Computed values

LaOs2Hg2C [P4/mmm]
functional: LDA
calculated E_gap: 0.00 eV

Ca₃ScPt₄ [P4/mmm, no. 123]
functional: HSE
formation energy per atom: -1.02 eV atom⁻¹

davemaoite (monocalcium silicate) [Pm3̄m, no. 221]
functional: HSE06+BSE
n_BSE(589 nm): 1.946
experimental value: CaSiO3 (wollastonite, P-1): refractive index = 1.632 (at 589 nm, single listed value)

GaS [R-3m], +2.4% uniaxial strain along [11-20], other dimensions held
functional: HSE06+D3
calculated E_gap: 2.38 eV
experimental value: GaS (3-layer polytype, R-3m): band gap = 2.55 eV (film, room-temperature photoluminescence)

Mn₂CAs₂O₂ [C2/m, no. 12]
functional: r²SCAN+rVV10
average DOS within approximately ±0.4 eV of the Fermi level: 0.234 states/eV per atom
largest atomic spin magnetic moment: 4.287 Bohr magnetons

LaCoGe [P4/nmm, no. 129], ferromagnetic (100) planes stacked antiferromagnetically
functional: r²SCAN
magnetic moment per atom: 0.00 Bohr magnetons per atom

CdClI [P2₁/m, no. 11], ε_[001] = +2.4%, uniaxial
functional: r²SCAN+D3(BJ)
orientationally averaged effective hole mass (harmonic average): 0.701 m_e
strain energy: 1.976 meV per atom
uniaxial stress σ (positive in tension): 0.898 GPa

MoFe₃Te₄ [P4̄3m, no. 215]
functional: GGA-PBEsol
ρ: 6.855 g/cm^3
nearest-neighbor distance averaged over all atoms: 2.551 angstrom
lattice constant a: 5.723 angstrom
average Fe-site bond length (4 nearest neighbors): 2.538 angstrom